DFT results

[HSE06] Al₂BeMgN₆Si₂ (No. 8): theoretical Eg^dir = 6.13 eV
[r2SCAN] Ni₄SnY (No. 216): mass density = 8.58 g/cm^3, formation energy with respect to competing phases = 49 meV per atom, cohesive energy of the solid = 4.66 eV atom⁻¹, Fermi-level density of states = 0.82 per eV per atom
[r2SCAN] Ba₂Co₂Re₂Si₄Y (No. 119): mass density = 6.41 g/cm^3, cohesive energy of the solid = 5.10 eV atom⁻¹, Fermi-level density of states = 0.633 per eV per atom
[r2SCAN] tetragonal Fe2B (I4/mcm), (211) surface: surface energy γ = 2.64 J m-2
[r2SCAN] CsN₃₆Si₁₈Ti₂W₇ (No. 187), (0001) face: workfunction = 2.85 eV
[an optimally tuned hybrid with spin-orbit coupling] wolframite-type GaTaO4 (P2/c): theoretical bandgap energy = 5.74 eV [lab value: band gap = 4.61 eV (powder, diffuse reflectance)]
[HSE06] Be₂GaLiS₄ (No. 82): net magnetic moment μ = 0.00 μB per atom
[r2SCAN] CSiTa₃ (No. 63), (150) face: surface energy γ = 2.41 J m-2
[r2SCAN] Hg₄Ti₅ (No. 129): mass density = 10.27 g/cm^3, formation energy with respect to competing phases = 69 meV per atom, cohesive energy of the solid = 2.87 eV atom⁻¹, Fermi-level density of states = 0.80 per eV per atom
[r2SCAN] Al₂O₅V (No. 63): incompressibility = 213 GPa
[r2SCAN] PtRu₃ (No. 164): formation energy per atom = 0.01 eV atom⁻¹
[r2SCAN] La₂Pd₂Se (No. 164): shear modulus of elasticity = 18 GPa, Young modulus = 49 GPa
[r2SCAN+rVV10] CdFH₂InO₃ (No. 8), (100) face (remark: may be polar): surface energy γ = 0.55 J m-2
[r2SCAN] SrCaInTaO6 (Pc): net magnetic moment μ = 0.00 μB per atom
[HSE06] bismuth pyrostannate (No. 92): theoretical Eg^dir = 3.79 eV
[OFR2] HfTiRuIr (Cmcm): formation energy per atom = -0.85 eV atom⁻¹
[r2SCAN] Co2Rh (I4/mmm): theoretical bandgap energy = 0.00 eV
[r2SCAN] Nb5Ge3 (I4/mcm), (211) surface: workfunction = 4.26 eV
[r2SCAN+rVV10] AgLiTe₄Y₂ (No. 81): average volume per atom = 29.6 Å³/atom
[HSE06] Ga₁₀O₁₉Si₂ (No. 36): theoretical bandgap energy = 4.15 eV
[G0W0 from r2SCAN] AlGaS₂Se (No. 164): theoretical G₀W₀ quasiparticle band gap = 3.33 eV
[HSE06] Cl₁₂Cr₂In₃KV₂ (No. 5): theoretical Eg^dir = 2.75 eV, theoretical band gap with SOC = 2.65 eV
[r2SCANh] O₄₈PtTa₁₆Zn₇ (No. 12): net magnetic moment μ = 0.00 μB per atom
[r2SCAN] Ag₂Cd₂Hg₄In₂S₉Te (No. 5): r2SCAN high-frequency relative permittivity = 8.22
[r2SCAN] O₈SSr₉ (No. 164): net magnetic moment μ = 0.00 μB per atom
[r2SCAN] CuAlHf2N4 (P3m1): mass density = 8.55 g/cm^3, formation energy with respect to competing phases = 46 meV per atom, cohesive energy of the solid = 6.38 eV atom⁻¹
[r2SCAN] rhombohedral double perovskite Ba₂BiO₆Sb: formation energy per atom = -2.24 eV atom⁻¹
[r2SCAN] ZrTa2C3 (Fddd): incompressibility = 302 GPa
[r2SCAN] Hf3NbC3N (Pm-3m): mass density = 11.82 g/cm^3, formation energy with respect to competing phases = 7 meV per atom, cohesive energy of the solid = 7.87 eV atom⁻¹, Fermi-level density of states = 0.25 per eV per atom
[PBEsol] LaY3Hf2Ta2N10 (Pm), (010) surface: ionization energy = 3.59 eV
[r2SCAN] Ba₂I₂MgO₂ (No. 139): average volume per atom = 26.7 Å³/atom
[r2SCAN] AlHf₃N₂ (No. 194): theoretical bandgap energy = 0.00 eV